SrYCo2O6 in Imm2 by r2SCAN => magnetic moment 0.00 μB/atom
KSiO(BO3) in P321 by r2SCAN => shear modulus G 23 GPa, modulus of elasticity in tension 56 GPa
tetragonal Th$_3$P$_2$ in I4$_1$/amd by r2SCAN => magnetic moment 0.00 μB/atom
Cs2P4S11 in C2 by HSE06 => computed electronic band gap 2.68 eV
layered trirutile LiNbMoO$_6$ by an optimally tuned hybrid with spin-orbit coupling => computed electronic band gap 3.71 eV
calcium fluosilicate (CaSiF6) in R-3 by r2SCAN0 => computed smallest valence-to-conduction band separation at the same k-point 11.39 eV, ρ$_{calc}$ 2.72 g/cm^3, E$_{compound}$ − E$_{competing}$ phases -80 meV atom⁻¹ [experimental value: CaSiF6 (phase not stated): density 2.66 g/cm³ (291 K)]
trigonal Sc$_2$Ga$_2$Te$_5$ in P3m1 by r2SCAN+D4 => V/N 30.3 Å3/atom
tetragonal HgMnS$_2$ in I$\bar{4}$2d by r2SCAN+rVV10 => largest local moment 4.09 μB, μ$_{0M}$ 0.00 T, ferromagnetic stabilization energy relative to the lowest competing magnetic order -109 meV per magnetic atom
monoclinic BaTiO$_3$ (barium titanium oxide) in P2$_1$/c by HSE06 => computed smallest valence-to-conduction band separation at the same k-point 3.78 eV [experimental value: BaTiO3 (tetragonal, P4mm): smallest direct gap 3.13 eV (single crystal, 298 K, from k^2 extrapolation, optical absorption edge)]
monoclinic RbNi$_2$P$_2$ in C2/c by r2SCAN+rVV10 => V/N 19.5 Å3/atom
triclinic Fe$_3$OCl$_6$ in P$\bar{1}$ by r2SCAN+U+rVV10 => V/N 20.7 Å3/atom
WReB4 in Pmm2 by r2SCAN => V/N 9.3 Å3/atom
orthorhombic Li$_3$LaI$_6$ in Amm2 by r2SCAN+rVV10 => V/N 33.9 Å3/atom
permanganate of potash (KMnO4) in Pnma by r2SCAN => V/N 15.6 Å3/atom [experimental value: volume 16.20 Å³/atom (diffraction)]
hexagonal NaAcSe$_2$ in P6$_3$mc by HSE06 => computed smallest valence-to-conduction band separation at the same k-point 3.44 eV
Ni3O4 in C2/m by r2SCAN+U => largest local moment 1.39 μB, μ$_{0M}$ 0.68 T, absolute value of the spin polarization at E$_F$ 100 %, ferromagnetic stabilization energy relative to the lowest competing magnetic order 23.4 meV per magnetic atom
rhombohedral CaNiO$_3$ in R$\bar{3}$ by r2SCAN+U => magnetic moment 0.00 μB/atom
Ca2Ag7 in Cmcm by r2SCAN => formation energy from the elements -0.22 eV atom⁻¹ [experimental value: formation enthalpy -169.2 kJ/mol (Yb2Ag7 type, orthorhombic, solution calorimetry)]
tetragonal RbBaCuC$_4$ in I4mm by r2SCAN => high-frequency dielectric constant ε$_∞$ (r2SCAN) 3.38
triclinic Cr$_7$Ni$_2$Sb$_8$ in P1 by r2SCAN => V/N 20.1 Å3/atom
orthorhombic KInBr$_2$ in Pnma, gap: G0W0, wavelength: 589, thickness: 500 by r2SCAN+rVV10 with independent particles and G0W0's gap => variation of the optical absorption onset with polarisation 0.22 eV, optical absorption coefficient α at 589 nm 0.00 per μm, high-frequency dielectric constant ε$_∞$ in the independent-particle approximation 3.90, constringence 16.9
tetragonal Li$_3$Pt$_2$Au$_7$ in P4/mmm by r2SCAN => formation energy from the elements -0.38 eV atom⁻¹
TiRe3B2 in Fmm2 by r2SCAN => ρ$_{calc}$ 15.06 g/cm^3, E$_{compound}$ − E$_{competing}$ phases 85 meV atom⁻¹, E$_{coh}$ 7.09 eV atom⁻¹, N(E$_F$) 0.62 per eV per atom
cubic Ti$_3$SnN in Pm$\bar{3}$m by PBE => largest local moment 0.37 μB, μ$_{0M}$ 0.29 T, absolute value of the spin polarization at E$_F$ 46 %, ferromagnetic stabilization energy relative to the lowest competing magnetic order 9 meV per magnetic atom
TiI2F2 in Immm, no spin by r2SCAN+D4 => formation energy from the elements -2.26 eV atom⁻¹
BaLaDyMgS5 in Cmc21 by PBE => V/N 24.7 Å3/atom
orthorhombic KPbVO$_4$ in Cmcm, no spin by r2SCAN+U => computed electronic band gap 2.79 eV
cubic NaGeP in P2$_1$3 by HSE06 => computed electronic band gap 1.68 eV
tetragonal MnIn$_2$Cl$_4$ in I4/mmm by r2SCAN+U+rVV10 => formation energy from the elements -1.21 eV atom⁻¹
MnF3 in P2/c by r2SCAN+U+rVV10 => V/N 10.8 Å3/atom [experimental value: MnF3 (C2/c): volume 12.55 Å³/atom (diffraction)]
monoclinic BiB$_2$AsO$_6$ in Pc by r2SCAN => V/N 13.5 Å3/atom
Sr4FeOS4 in Cmc21 by r2SCAN => formation energy from the elements -2.23 eV atom⁻¹